Computed values

formula	space group	system	functional	volume [Å³/atom]	expt.
Zn5Se2Te3	R3m	+2% isotropic strain within the (10-10) plane	Stillinger-Weber (force field)	26.7	-
LaNbO4	I41/a	-0.75% biaxial strain in the (001) plane	GGA-PBE	14.3	unstrained LaNbO4 (C2/c): volume 13.95 Å³/atom (diffraction)